Simulation summary

tetragonal ordered YSc<sub>0.5</sub>In<sub>0.5</sub>N<sub>2</sub> [P4/mmm], biaxial ε<sub>∥</sub> = -0.5%, (001) plane / PBEsol (remark: without LO-TO splitting) / highest phonon wavenumber at q = 0 (without LO–TO splitting): 487 cm-1
MgHg4SeTe4 [Imm2] / PBEsol (remark: without LO-TO splitting) / highest phonon wavenumber at q = 0 (without LO–TO splitting): 261 cm-1
tetragonal Ca<sub>3</sub>LaFe<sub>4</sub>C<sub>4</sub> [I4mm] / PBEsol (remark: without LO-TO splitting) / highest phonon wavenumber at q = 0 (without LO–TO splitting): 628 cm-1
rhombohedral TiSiC<sub>2</sub> [R3m], at 6 GPa / PBEsol (remark: without LO-TO splitting) / highest phonon wavenumber at q = 0 (without LO–TO splitting): 783 cm-1
orthorhombic ordered Ba<sub>0.25</sub>Ca<sub>0.75</sub>Se [Cmmm] / PBEsol (remark: without LO-TO splitting) / highest phonon wavenumber at q = 0 (without LO–TO splitting): 227 cm-1
rhombohedral ordered Hg<sub>0.4</sub>Cd<sub>0.6</sub>S<sub>0.8</sub>Se<sub>0.2</sub> [R3m], biaxial ε<sub>∥</sub> = +3%, (0001) plane / PET-OMat-S (machine-learned potential) (remark: without LO-TO splitting) / highest phonon wavenumber at q = 0 (without LO–TO splitting): 265 cm-1
tetragonal K<sub>2</sub>MgH<sub>4</sub> [I4/mmm] / PBEsol (remark: without LO-TO splitting) / highest phonon wavenumber at q = 0 (without LO–TO splitting): 1195 cm-1
GaAl3P2Sb2 [P-4m2] / PET-OMat-S (machine-learned potential) (remark: without LO-TO splitting) / highest phonon wavenumber at q = 0 (without LO–TO splitting): 391 cm-1
orthorhombic Ti<sub>3</sub>Ga<sub>5</sub> [Pmmm] / PBEsol (remark: without LO-TO splitting) / highest phonon wavenumber at q = 0 (without LO–TO splitting): 305 cm-1
orthorhombic TaNbMn [Imma] / PBEsol (remark: without LO-TO splitting) / highest phonon wavenumber at q = 0 (without LO–TO splitting): 369 cm-1
tetragonal Cu<sub>2</sub>ZnCl<sub>4</sub> [P-42m], same cell size and shape as Cu<sub>2</sub>ZnBr<sub>4</sub> / PBEsol (remark: without LO-TO splitting) / highest phonon wavenumber at q = 0 (without LO–TO splitting): 248 cm-1
cubic Rh<sub>2</sub>ZnAl [Fm-3m], uniaxial [001] strain of -1% / SOGGA11 (remark: without LO-TO splitting) / highest phonon wavenumber at q = 0 (without LO–TO splitting): 276 cm-1
MoCl6 [P-31m], at 1.5 GPa / r²SCAN+D3(BJ) (remark: without LO-TO splitting) / highest phonon wavenumber at q = 0 (without LO–TO splitting): 397 cm-1
trigonal K2ThBr6 [P-31m] / HSE06+D3(BJ) (remark: without LO-TO splitting) / highest phonon wavenumber at q = 0 (without LO–TO splitting): 181 cm-1
B1 KF, biaxial ε<sub>∥</sub> = +1.6%, (111) plane / PBEsol (remark: without LO-TO splitting) / highest phonon wavenumber at q = 0 (without LO–TO splitting): 176 cm-1 [experimental value: unstrained KF (Fm-3m): highest zone-centre phonon = 185.8 cm⁻¹]
tetragonal Cs<sub>2</sub>NbOCl<sub>5</sub> [I4mm] / r2SCAN (remark: without LO-TO splitting) / highest phonon wavenumber at q = 0 (without LO–TO splitting): 929 cm-1
orthorhombic Ga<sub>2</sub>AlN<sub>2</sub>As [Imm2] / SevenNet-0 (machine-learned potential) (remark: without LO-TO splitting) / highest phonon wavenumber at q = 0 (without LO–TO splitting): 504 cm-1
tetragonal MgSc<sub>2</sub>Sn [P4/mmm] / PBEsol (remark: without LO-TO splitting) / highest phonon wavenumber at q = 0 (without LO–TO splitting): 277 cm-1
orthorhombic Sr<sub>2</sub>Ag [Pnnm] / vdW-DF-C09 (remark: without LO-TO splitting) / highest phonon wavenumber at q = 0 (without LO–TO splitting): 149 cm-1
trigonal SrTbZn<sub>2</sub>Ga<sub>2</sub> [P-3m1] / HSE06 (remark: without LO-TO splitting) / highest phonon wavenumber at q = 0 (without LO–TO splitting): 201 cm-1
tetragonal Zr<sub>4</sub>CoAg [P4/mmm] / SevenNet-l3i5 (machine-learned potential) (remark: without LO-TO splitting) / highest phonon wavenumber at q = 0 (without LO–TO splitting): 226 cm-1
tetragonal GaAl<sub>2</sub>N<sub>3</sub> [I-4m2], at 1.5 GPa / r2SCAN (remark: without LO-TO splitting) / highest phonon wavenumber at q = 0 (without LO–TO splitting): 797 cm-1
hexagonal ScLiO<sub>2</sub> [P6<sub>3</sub>/mmc] / r2SCAN (remark: without LO-TO splitting) / highest phonon wavenumber at q = 0 (without LO–TO splitting): 931 cm-1
Mo4AlSiN2 [P-6m2] / PBEsol (remark: without LO-TO splitting) / highest phonon wavenumber at q = 0 (without LO–TO splitting): 615 cm-1